Computed values

I6RuZr (space group #157), titanium substituting for zirconium, sublattice concentration 1/6
functional: DD-r2SCANH
calculated largest Eg near the Fermi energy: 2.337 eV
calculated energy gap between occupied and unoccupied states: 2.337 eV

barium tellurate (space group #14), phosphorus substituting for oxygen (site 2 of 4), sublattice concentration 1/32
functional: GGA-PBEsol
remark: doubtful
calculated largest Eg near the Fermi energy: 0.944 eV

wolframite-type magnesium tungsten oxide, manganese substituting for tungsten, sublattice concentration 1/4
functional: HSE
calculated largest Eg near the Fermi energy: 1.816 eV
calculated energy gap between occupied and unoccupied states: 1.765 eV
net spin magnetisation per cell: 1 μB
max. atomic spin moment ms: 2.015 μB
lab value: undoped MgWO4 (wolframite, monoclinic, P2/c): band gap 4.06 eV

Ba4BrFN2 (space group #166)
functional: HISS
calculated largest Eg near the Fermi energy: 2.229 eV
calculated energy gap between occupied and unoccupied states: 2.229 eV

lithium chloride (space group #216), neutral chlorine vacancy, simulation box of 54 atoms
functional: DFT-LDA
calculated largest Eg near the Fermi energy: 4.022 eV
calculated energy gap between occupied and unoccupied states: 0.728 eV
lab value: undoped LiCl (rock-salt, Fm-3m): band gap 9.5 eV (approximate)

AlB2GaP4 (space group #8), neutral phosphorus-on-gallium antisite defect, simulation box of 32 atoms
functional: r²SCAN
calculated largest Eg near the Fermi energy: 0.437 eV
calculated energy gap between occupied and unoccupied states: 0.437 eV

BiCu2InSe4 (space group #121), neutral selenium vacancy, simulation box of 32 atoms
functional: HISS
calculated largest Eg near the Fermi energy: 1.140 eV
calculated energy gap between occupied and unoccupied states: 1.140 eV

NaHCN2 (space group #57), neutral nitrogen-on-carbon antisite defect, simulation box of 40 atoms
functional: HSE
calculated largest Eg near the Fermi energy: 2.873 eV
calculated energy gap between occupied and unoccupied states: 2.873 eV
net spin magnetisation per cell: 1 μB
max. atomic spin moment ms: 0.271 μB

CsK2O8P2Sc (space group #164), neutral phosphorus self-interstitial, simulation box of 28 atoms
functional: HSE
calculated largest Eg near the Fermi energy: 2.169 eV
calculated energy gap between occupied and unoccupied states: 2.169 eV
net spin magnetisation per cell: 1 μB
max. atomic spin moment ms: 0.176 μB

CaMgSn (space group #129), germanium substituting for tin, sublattice concentration 1/8
functional: r2SCANh
remark: doubtful
calculated largest Eg near the Fermi energy: 0.471 eV
calculated energy gap between occupied and unoccupied states: 0.471 eV

F2Sr2Te2Zn (space group #115), bromine substituting for fluorine (site 2 of 2), sublattice concentration 1/8
functional: r2SCAN0
calculated largest Eg near the Fermi energy: 3.522 eV
calculated energy gap between occupied and unoccupied states: 3.522 eV

rock-salt calcia (space group #225), tin substituting for calcium, sublattice concentration 1/16
functional: HSEsol
calculated largest Eg near the Fermi energy: 3.008 eV
calculated energy gap between occupied and unoccupied states: 3.008 eV
lab value: undoped CaO (Fm-3m): band gap 7.0 eV

HgK2SiTe4 (space group #121), gallium substituting for mercury, sublattice concentration 1/4
functional: r²SCAN
calculated largest Eg near the Fermi energy: 0.925 eV
calculated energy gap between occupied and unoccupied states: 0.000 eV

AlGaS3 (space group #1)
functional: HSE06@PBE
calculated largest Eg near the Fermi energy: 2.106 eV
calculated energy gap between occupied and unoccupied states: 2.106 eV

Ag2CdGeS4 (space group #121), zinc substituting for silver, sublattice concentration 1/8
functional: HSE
calculated largest Eg near the Fermi energy: 1.401 eV
calculated energy gap between occupied and unoccupied states: 0.000 eV
lab value: undoped Ag2CdGeS4 (orthorhombic): band gap 2.32 eV

Sr2CaO3 (space group Fddd)
functional: HSE
calculated largest Eg near the Fermi energy: 4.881 eV
calculated energy gap between occupied and unoccupied states: 4.881 eV

wolframite-type magnesium molybdate
functional: MN15
calculated largest Eg near the Fermi energy: 5.803 eV
calculated energy gap between occupied and unoccupied states: 5.803 eV
lab value: MgMoO4 (C2/m): optical gap 4.97 eV (the energy at which the edge's Urbach tails converge, from 100 to 500 K, by optical absorption, on a single crystal)

Sn2S3, neutral Sn vacancy (6-fold site) in a sheet, 30-atom cell
functional: HISS
calculated largest Eg near the Fermi energy: 2.475 eV
calculated energy gap between occupied and unoccupied states: 2.475 eV

magnesium selenate (space group #62), phosphorus substituting for oxygen (site 3 of 3), sublattice concentration 1/32
functional: GGA-PBEsol
remark: doubtful
calculated largest Eg near the Fermi energy: 1.274 eV

BGaP2 (space group #115)
functional: GW (G0W0@r2SCAN)
calculated largest Eg near the Fermi energy: 1.287 eV
calculated energy gap between occupied and unoccupied states: 1.287 eV

karrooite (magnesium dititanate) (space group #63), gallium substituting for magnesium, sublattice concentration 1/6
functional: HSE
remark: doubtful: a hybrid seldom loses a moment, so this one has probably kept a false state from its start
calculated largest Eg near the Fermi energy: 4.410 eV
calculated energy gap between occupied and unoccupied states: 0.000 eV
net spin magnetisation per cell: 0.000 μB
max. atomic spin moment ms: 0.000 μB
lab value: undoped MgTi2O5 (Cmcm): band gap 3.6 eV (298 K)

Al2GaInP4 (space group #121)
functional: HSE
calculated largest Eg near the Fermi energy: 2.337 eV
calculated energy gap between occupied and unoccupied states: 2.337 eV

scheelite-type lutetium vanadate (space group #88), gold substituting for vanadium, x_Au = 12.5%
functional: GGA-PBEsol
remark: doubtful: the cell's symmetry or starting geometry may have kept it from a lower structure
calculated largest Eg near the Fermi energy: 0.969 eV
calculated energy gap between occupied and unoccupied states: 0.000 eV
lab value: undoped LuVO4 (I41/amd): band gap 3.79 eV (normal-incidence reflectance maximum)

wurtzite cadmium(II) selenide (space group #186), tin substituting for selenium, sublattice concentration 1/18
functional: TASK
calculated largest Eg near the Fermi energy: 0.362 eV
calculated energy gap between occupied and unoccupied states: 0.000 eV
lab value: undoped CdSe (hexagonal, P63mc): band gap 1.75 eV